DFT results

Compound  Space group  System  experiment  Theory  Remark  Cell volume per atom [Å3/atom]
MnAu₄Cd₃  I4/mmm  -  -  PBEsol  -  17.7
Ti5Co3  P4/mmm  at 12 GPa  -  MEAM (force field)  doubtful: it relaxed to a cell whose proportions differ from the given one's by over 8%  12.8
LaYIr₂Zn  Pmmn  P = 1.5 GPa  -  PET-OMat-S (machine-learned potential)  -  21.0
Ir₄PtNi  Pm  -  -  PBEsol  -  13.8
digallium pentatelluride (Ga₂Te₅)  Cmc2₁  -  -  r2SCAN+rVV10  -  32.5
TiTaNbN₃  P3m1  -  -  LAK  -  10.7
Cu3Nb2S8  P-3m1  -  -  r2SCAN+D3(BJ)  -  21.4
HfZrCo2B6  C2/m  -  -  PBEsol  -  9.1
AuFeClBr₃  P1  -  -  PBEsol  -  29.7
CdI2-type silicon disulfide  -  -  SiS2 (I-42d): volume = 21.34 Å³/atom (diffraction)  HSE06+D3(BJ)  -  17.1
Ge₂OF₂  P4₂/nmc  -  -  r2SCAN  doubtful: it relaxed to a cell whose proportions differ from the given one's by over 8%  16.8
MnP-type palladium monosilicide  -  -  volume = 14.51 Å³/atom (diffraction)  optPBE-vdW  -  15.3
Cd₂TaN₃  C2/m  uniaxial [100] strain of +1.6%  -  r2SCAN  -  12.7
SrNiIn  Pnma  -  -  r2SCAN+rVV10  -  22.8
zincblende beryllium telluride  -  uniaxial [110] strain of +1.2%  -  PBEsol  -  22.2
NbCoGe  Pnma  -  -  PBEsol  -  13.7